Calculated properties

GGA-PBE predicts that SiGe5Sb8 (Pm, monoclinic) has a ΔEf of 0.27 eV/atom.
GGA-PBE predicts that VPtNi (Pmmm, orthorhombic) (remark: doubtful: it includes the strain energy of another functional's geometry) has a ΔEf of -0.41 eV/atom.
PET-MAD-S 1.6 (machine-learned potential) gives Tl2InCl3 (Cmmm, orthorhombic) a ΔEf of -1.11 eV/atom.
LAK predicts that HfCrN2 (P-6m2, hexagonal) (remark: doubtful: it includes the strain energy of another functional's geometry) has a ΔEf of -0.88 eV/atom.
WC gives a sheet of NbSnS2Se2 (keeping the VSnS2Se2 lattice) a density of states within about 0.2 eV of the Fermi energy of 0.389 states/eV per atom.
GGA-PBE predicts that SrCu2O2 (I41/amd, tetragonal) has an a-axis length of 5.552 angstrom, a c lattice constant of 9.862 angstrom, a density ρ of 5.391 g/cm3 and a ⟨dNN⟩ of 1.979 angstrom. Experimentally, it has a = 5.48, c = 9.82 Å and a density of 5.54 g/cm³ (single crystal, X-ray density, X-ray diffraction).
GGA-PBE gives a sheet of Sn2SSe (+1.6% uniaxial strain in its plane, at right angles to a shortest lattice vector) an ionisation energy of 4.44 eV.
GGA-PBEsol predicts that HgZnS2 (P3m1) (-3% uniaxial strain along [11-20]) (remark: without LO-TO splitting) has a highest-frequency Γ mode without LO–TO splitting of 329 cm^-1.
GGA-PBEsol gives NaH2Sb3O9 (P-1, triclinic) an effective mass of electrons of 0.40 mₑ.
r²SCAN gives palladium(II) selenide (P42/m, tetragonal) (remark: doubtful) a density of states within about 0.4 eV of the Fermi energy of 0.162 states/eV per atom.
GGA-PBEsol predicts that copper germanium selenide (Cc, monoclinic) has a density ρ of 5.678 g/cm3, a ⟨dNN⟩ of 2.377 angstrom, an a-axis length of 6.758 angstrom, a lattice parameter b of 11.76 angstrom, a c lattice constant of 6.808 angstrom and a conventional unit cell angle β of 109.3 deg. Measurements on it find a = 6.77, b = 11.862, c = 6.771 Å (single crystal, 293 K, single-crystal X-ray diffraction, on the paper's own axes). Measurements on Cu2GeSe3 (Imm2) find a density of 5.57 g/cm³.
rigid-ion Morse (force field) gives titanium orthosilicate (F-43m, cubic) (under +2.4% shear between [110] and [001]) a lowest zone-center optical phonon frequency (negative if imaginary) of 60.98 cm^-1.